| Compound | Symmetry | measured | Functional | Result |
|---|---|---|---|---|
| AlSbO4 | No. 30 | - | PBE | magnetization M 0.00 μ_B/atom |
| NbVSi | Pnma | - | the RPA on formation and cohesion (on PBEsol's orbitals) | formation energy E_f at the RPA level -0.66 eV per atom |
| Bi2CdSe4 | No. 166 | - | HSE06 | calculated minimum direct energy gap 0.97 eV |
| FeVO(PO4) | No. 2 | - | r2SCAN+U | calculated energy band gap 1.21 eV |
| Rb2KSc(BO3)2 | No. 164 | - | r²SCAN | calculated minimum direct energy gap 3.79 eV |
| LaGdBi | No. 139 | - | r²SCAN | maximum local magnetic moment 7.71 μB; magnetisation μ0M 1.05 T; abs((N_↑ − N_↓)/(N_↑ + N_↓)) at EF 6 %; energy gain of the FM state over the most stable alternative spin configuration 58 meV per magnetic atom |
| H3AsO4 | P21 | - | r²SCAN | magnetization M 0.00 μ_B/atom |
| Y2MnInO6 | No. 26 | - | r2SCAN+U | formation enthalpy -2.98 eV per atom |
| Cs2P4O11 | C2 | - | r²SCAN | formation enthalpy -2.33 eV per atom |
| Ba2ZnS3 | No. 62 | band gap = 3.18 eV (powder, optical absorption spectrum) | r2SCANh | calculated energy band gap 2.95 eV |
| Ba3Sb4O13 | No. 160 | - | r²SCAN | formation enthalpy -2.02 eV per atom |
| Cu3Zn2V2O10 | No. 164 | - | r²SCAN | atomic volume 17.4 Å³/atom |
| NaSiO2(OH) | No. 4 | - | r2SCAN+rVV10 | formation enthalpy -2.32 eV per atom |
| SrBiO3 | Pnma | - | r²SCAN | formation enthalpy -1.97 eV per atom |
| LiCON | No. 29 | - | r²SCAN | atomic volume 6.8 Å³/atom |
| LiMn3Fe2S6 | No. 5 | - | r²SCAN | formation enthalpy -0.96 eV per atom |
| VReCl6 | No. 157 | - | r2SCAN+U | formation enthalpy -1.16 eV per atom |
| CsZnAlTe3 | No. 20 | - | PBE | density 4.31 g cm⁻³; formation energy with respect to competing phases 17 meV/atom; E_coh per atom 2.76 eV per atom |
| YPtGe | No. 62 | - | r2SCAN, from the Fermi surface | mean intraband plasma frequency 3.99 eV |
| NaTcO3 | No. 62 | - | r²SCAN | atomic volume 11.0 Å³/atom |
| TlCaAgTe2 | No. 119 | - | r2SCAN+rVV10 | magnetization M 0.00 μ_B/atom |
| B2 CoAl | Pm-3m | - | LDA | μs (repulsion due to spin fluctuations) 0.30 |
| LiPO2F2 | No. 105 | - | r²SCAN | formation enthalpy -2.66 eV per atom |
| Hg3Cl2 | No. 139 | - | r2SCAN+rVV10 | density 7.06 g cm⁻³; formation energy with respect to competing phases 102 meV/atom; E_coh per atom 1.46 eV per atom |
| ThMn4As4 | P2/m | - | r²SCAN | magnetization M 0.00 μ_B/atom |
| Tl2PbSnSe4 | No. 5 | - | r2SCAN+rVV10 | magnetization M 0.00 μ_B/atom |
| U2Sb | No. 62 | - | r²SCAN | maximum local magnetic moment 1.87 μB; magnetisation μ0M 0.43 T; abs((N_↑ − N_↓)/(N_↑ + N_↓)) at EF 54 %; energy gain of the FM state over the most stable alternative spin configuration 14 meV per magnetic atom |
| CaZrS3 | No. 161 | - | r2SCAN+D3 | magnetization M 0.00 μ_B/atom |
| CsFeTiO4 | No. 46 | - | r2SCAN+U | calculated energy band gap 3.53 eV |
| BaAg2O4 | No. 65 | - | r2SCAN+rVV10 | K0 67 GPa |
| Mn2GeO4 | No. 82 | - | r2SCAN+U | formation enthalpy -1.93 eV per atom |
| LiNi2SbO6 | No. 146 | - | r²SCAN | atomic volume 9.9 Å³/atom |